DFT results

Calculations on Ge7C in Pmn21 with GFN1-xTB (tight binding) yield an average volume per atom of 21 Å³ per atom. With PET-OMAD-S (machine-learned potential), we obtain for In2AlSbAs2 in P3m1 an average volume per atom of 28 Å³ per atom. Calculations on MnFe2Ni9 in Cmmm (biaxially strained by -1.5% in the (001) plane) with PBEsol yield an average volume per atom of 11 Å³ per atom. As measured, V2O5 (Pmmn) at ambient pressure has a volume of 12.80 Å³/atom (292 K, diffraction). With PET-OMat-S+D3(BJ) (machine-learned potential), we obtain for shcherbinaite (vanadium pentoxide) (at 1 GPa) an average volume per atom of 13 Å³ per atom. With rVV10, we obtain for SiSBr2 in C2/m an average volume per atom of 27 Å³ per atom. Calculations on GeSi2 in C2/m with GFN1-xTB (tight binding) yield an average volume per atom of 23 Å³ per atom. When unstrained Au2O3 (Fdd2) is measured, the volume is 12.95 Å³/atom (diffraction). Calculations on Au2O3 in Fdd2 (+0.8% uniaxial strain along [001]) with AM05 yield an average volume per atom of 13 Å³ per atom. In experiments on unstrained LiIrGa2 (Fm-3m), the volume is 13.53 Å³/atom (diffraction). With r²SCAN, we obtain for LiIrGa2 in Fm-3m (+1.5% biaxial strain in the (001) plane) an average volume per atom of 14 Å³ per atom. With PBEsol, we obtain for Ru2Co in P-62m an average volume per atom of 12 Å³ per atom. With PBE+D3(BJ), we obtain for ReSSe in P63mc an average volume per atom of 18 Å³ per atom. Calculations on TiSnO4 in Pmn21 with CHGNet 0.3.0 (machine-learned potential) yield an average volume per atom of 12 Å³ per atom. Experiment gives unstrained InGaO3 (P63/mmc) a volume of 11.42 Å³/atom (diffraction). Calculations on monoclinic InGaO3 in C2/m (-0.5% uniaxial strain along [010]) with PBE+D4 yield an average volume per atom of 13 Å³ per atom. Calculations on Pb3SnSe4 in P4/mmm with LDA yield an average volume per atom of 27 Å³ per atom. Calculations on CaPbTi2O6 in P4/mmm with PBEsol yield an average volume per atom of 12 Å³ per atom. Calculations on Pb3STe2 in Cmmm with PET-OMat-S (machine-learned potential) yield an average volume per atom of 33 Å³ per atom. As measured, CuGaS2 (I-42d) has a volume of 18.75 Å³/atom (diffraction). Calculations on copper gallium sulfide (CuGaS2) in Amm2 with SevenNet-0+D3(BJ) (machine-learned potential) yield an average volume per atom of 19 Å³ per atom. With PBEsol, we obtain for Tl2Te5 in I4/m (biaxially strained by -0.8% in the (110) plane) an average volume per atom of 33 Å³ per atom. With PBE, we obtain for TaCu in R-3m an average volume per atom of 16 Å³ per atom. Measurements on unstrained Li2Si2O5 (Ccc2) find a volume of 11.23 Å³/atom (293 K, diffraction). Calculations on lithium disilicate (Li2Si2O5) in Ccc2 (biaxially strained by +3% in the (001) plane) with rigid-ion Morse (force field) yield an average volume per atom of 12 Å³ per atom. Measurements on SrSi2 (I41/amd) find a volume of 22.63 Å³/atom (diffraction). With LDA, we obtain for β-SrSi2 in I41/amd an average volume per atom of 22 Å³ per atom. Experiment gives unstrained BaSnO3 (Pm-3m) a volume of 13.87 Å³/atom (diffraction). With PBEsol, we obtain for cubic barium stannate (+0.5% uniaxial deformation along [111]) an average volume per atom of 14 Å³ per atom. With r²SCAN, we obtain for AuCuSn2 in P3m1 (+1% uniaxial deformation along [0001]) an average volume per atom of 21 Å³ per atom. With Stillinger-Weber (force field), we obtain for Cd3Zn3Se2Te4 in P3m1 (+2% uniaxial deformation along [1-100]) an average volume per atom of 29 Å³ per atom. Experiment gives unstrained CaH2O2 (P-3m1) a volume of 10.96 Å³/atom (298 K, diffraction). Calculations on CaH2O2 in P-3m1 (-0.75% biaxial strain in the (0001) plane) with PBE+D3(BJ) yield an average volume per atom of 10 Å³ per atom. Experiment gives MoN (P63mc) a volume of 10.01 Å³/atom (diffraction). With PBEsol, we obtain for NiAs-type MoN in P63/mmc an average volume per atom of 10 Å³ per atom. With PBEsol, we obtain for ZrTaCu2 in P4mm (at 4 GPa) an average volume per atom of 15 Å³ per atom. When CaS (Fm-3m) is measured, the volume is 23.03 Å³/atom (diffraction). Calculations on rock-salt CaS in Fm-3m with r²SCAN yield an average volume per atom of 23 Å³ per atom. Experimentally, Au2Bi (Fd-3m) has a volume of 20.87 Å³/atom (diffraction). Calculations on Au2Bi in P63/mmc with r²SCAN yield an average volume per atom of 22 Å³ per atom. Measurements on unstrained YNi2Si2 (I4/mmm) find a volume of 14.97 Å³/atom (diffraction). Calculations on YNi2Si2 in I4/mmm (+1.6% uniaxial deformation along [100]) with PBEsol yield an average volume per atom of 15 Å³ per atom. Calculations on HfTi3Se8 in P-4m2 (at 1 GPa) with PET-MAD-S 1.6 (machine-learned potential) yield an average volume per atom of 22 Å³ per atom. With r²SCAN, we obtain for SnGe7Si2 in R3m an average volume per atom of 23 Å³ per atom. With r²SCAN, we obtain for SrCaTi2O6 in I-42m (biaxially strained by -3.6% in the (001) plane) an average volume per atom of 11 Å³ per atom.